DFT results

MgSiO3 ilmenite, -3% biaxial strain in the (0001) plane; GW (G0W0 from PBEsol); computed smallest direct gap: 9.028 eV [experiment: unstrained MgSiO3 (enstatite, Pbca): band gap 8.8 eV (300 K, normal-incidence specular reflectance)]
ScZnInO4 (R3m), +1.5% biaxial strain in the (11-20) plane; mBJ; computed smallest direct gap: 3.242 eV
SrPbHf2O6 (Amm2), on the lattice of CaPbHf2O6; DFT-PBE; computed smallest direct gap: 3.533 eV
Li2ClF (P4/mmm, No. 123), +3% uniaxial strain along [100]; HSE06@PBE; computed smallest direct gap: 7.901 eV
ordered Ge0.5Si0.5O2 (P2_1, No. 4), +0.8% uniaxial strain along [001]; mBJ; computed smallest direct gap: 6.867 eV
ordered Ga0.75Al0.25N (C2/m, No. 12), on the lattice of Sc3AlN4; GLLB-SC; computed smallest direct gap: 1.490 eV [experiment: Ga0.75Al0.25N (alloy, P63mc): band gap 3.95 eV (film, 106 nm, 300 K, spectroscopic ellipsometry)]
ordered Ge0.25Si0.75 (R3m, No. 160), at 1 GPa; GW (G0W0 from PBE); computed smallest direct gap: 1.806 eV
ordered W0.75Mo0.25O3 (Pmm2, No. 25), +2.4% uniaxial strain along [010]; HSE06@PBE; computed smallest direct gap: 1.944 eV
MgZnSn2O6 (R3, No. 146), on the lattice of CdZnSn2O6; PBE+D3; computed smallest direct gap: 1.447 eV
PbSe (Cmcm), on the lattice of PbS; DFT-r2SCAN (remark: doubtful); computed smallest direct gap: 1.071 eV [experiment: unstrained PbSe (rocksalt, Fm-3m): smallest direct gap 0.29 eV (300 K)]
rock-salt PbS, +3% uniaxial strain along [110]; DFT-PBE; computed smallest direct gap: 0.480 eV [experiment: unstrained PbS (rocksalt, Fm-3m): smallest direct gap 0.41 eV (300 K, direct)]
CdZn3Se3Te (Pmm2, No. 25), +5.4% shear strain between [010] and [100]; PBE0@PBE; computed smallest direct gap: 2.254 eV
YAl2N3 (Cmc21); HSE06@PBE; computed smallest direct gap: 3.766 eV
Cd3HgSe4 (Pm); DFT-r2SCAN; computed smallest direct gap: 0.625 eV
HfSi3O8 (C2/m, No. 12), +2.25% shear strain between [010] and [100]; HSE06@PBE; computed smallest direct gap: 5.507 eV
LuY2N3 (P-3m1); DFT-PBEsol (remark: doubtful: the gap is so narrow that the bands may be crossed or inverted); computed smallest direct gap: 0.482 eV